- La2Pt2O3N (Fmmm): r2SCAN+rVV10 calculated electronic band gap 0.00 eV
- RbCsAg3AuSb2 (Cm): optB86b-vdW hole eff. mass (directional harmonic avg.) 0.310 m_e
- NbHfC (P3m1): optB88-vdW density of electronic states g(E) within roughly 0.2 eV on either side of the Fermi level 0.988 states/eV per atom, average band velocity magnitude at EF 2.783 10⁵ m/s
- Au2AgIn2Sn (P-4m2), -2.25% equibiaxial strain in (001): HSE06 (remark: doubtful) energy difference ΔE with respect to the unstrained lattice 5.436 meV/atom
- Cd5ZnSeS3Te2 (Cm), -1% equibiaxial strain in (010): PET-OMAD-S (machine-learned potential) minimum optical phonon frequency ω_min at the Γ point (imaginary modes negative) 24.97 cm^-1
- Na2RaSiS4 (I-42m): PBEsol bulk modulus B0 36 GPa
- NaRuF6 (P312): PBEsol (remark: without LO-TO splitting) highest phonon wavenumber at q = 0 (without LO–TO splitting) 644 cm^-1
- rutile RuO2, strained +2.25% in shear between [100] and [001]: PBEsol+DMFT largest persistent d-electron local moment in the paramagnet 0.680 Bohr magnetons, maximum instantaneous local moment of a d shell 1.672 Bohr magnetons, mass enhancement m*/m 1.715
- Nb2Co3Ni3 (C222): HSE06 density of electronic states g(E) within roughly 0.4 eV on either side of the Fermi level 0.330 states/eV per atom, DOS spin polarization near EF -16.88 %, highest phonon frequency at q = 0 for the cell used in the calculation 265.9 cm^-1, largest single-site spin moment (m_max) 1.963 Bohr magnetons, NbCo3–NbNi3 mixing energy (I4/mmm endmembers as reference) -39.52 meV/atom
- Ba2MgH6 (Fm-3m): vdW-DF3-opt2 average volume per atom 14.4 Å^3/atom
- HfPdNiAl (F-43m): RPA@r2SCAN heat of formation -0.69 eV atom⁻¹
- HgF2 (Pnma), uniaxial strain ∥ [100]: +2%: HSE06 average volume per atom 13.8 Å^3/atom [measured: unstrained HgF2 (Fm-3m): volume 14.17 Å³/atom (diffraction)]
- MgZnS2 (P3m1), at a pressure of 2 GPa: B3LYP calculated electronic band gap 4.07 eV
- half-Heusler TiCoAs (F-43m): PET-OMAD-S (machine-learned potential) (remark: without LO-TO splitting) highest phonon wavenumber at q = 0 (without LO–TO splitting) 280 cm^-1
- La2Si2O7 (C2/m): PBEsol (remark: doubtful) hole eff. mass (directional harmonic avg.) 1.272 m_e
- MoCd4 (Im-3m), on the lattice of MoIn4: PBEsol (remark: without LO-TO splitting) highest phonon wavenumber at q = 0 (without LO–TO splitting) 240 cm^-1
- InGa3PAs3 (Amm2): r²SCAN minimum optical phonon frequency ω_min at the Γ point (imaginary modes negative) 48.58 cm^-1
- Mg2C3 (C2/m): r²SCAN heat of formation 0.05 eV atom⁻¹ [measured: Mg2C3 (Pnnm): formation enthalpy 79.5 kJ/mol (298 K)]
- Na2YScS4 (P2/m): HSE06 calculated electronic band gap 2.93 eV
- MoCo8 (I4/mmm): r²SCAN net spin moment 1.47 Bohr magnetons per atom
- CrB-type NbB (Cmcm), +3% shear strain between [001] and [010]: r2SCAN+SOC calculated electronic band gap 0.00 eV [measured: unstrained NbB (B_f, Cmcm): band gap 0 eV (a metal, no gap)]
- CsZnP (P63/mmc): LDA (remark: doubtful: the gap is so narrow that the bands may be inverted) hole eff. mass (directional harmonic avg.) 0.180 m_e
- Ba2SrW2O9 (R-3m): r²SCAN electron effective mass m* 0.97 m_e
- GaAl3BP5 (R3m), -1% biaxial strain in the (0001) plane: PBEsol (remark: doubtful) static k value 11.2
- HfZrCrN3 (C2): HSE06 density of electronic states g(E) within roughly 0.4 eV on either side of the Fermi level 0.197 states/eV per atom, DOS spin polarization near EF -4.25 %, largest single-site spin moment (m_max) 2.963 Bohr magnetons
- Ir2Cu2Ni (C2/m): HSE06 average volume per atom 13.0 Å^3/atom
- MnFeNi4Cu2N2 (I4/mmm): PBEsol+DMFT (remark: not the ground state) calculated electronic band gap 0.00 eV
- hexagonal Mn3Ge, uniaxial ε_[0001] = -2.25%, ε⊥ = 0: MACE-MPA-0 (machine-learned potential) (remark: without LO-TO splitting) highest phonon wavenumber at q = 0 (without LO–TO splitting) 234 cm^-1
- HfTiGe2O8 (I-4), at a pressure of 2 GPa: vdW-DF3-opt1 calculated electronic band gap 2.69 eV
- ZnTe (R3m): PBEsol (remark: doubtful) static k value 11.3 [measured: ZnTe (zincblende, F-43m): static permittivity 10.4]
- GeClBr (C2/m): r2SCAN+rVV10 cell length a 12.18 angstrom, lattice constant b 3.904 angstrom, cell parameter along the c axis 7.422 angstrom, density 3.595 g/cm³, ⟨dNN⟩ 2.461 angstrom, cell angle beta (conventional cell) 100.2 degrees
- In2Te (R-3m), at 4 GPa: PBEsol (remark: without LO-TO splitting) highest phonon wavenumber at q = 0 (without LO–TO splitting) 148 cm^-1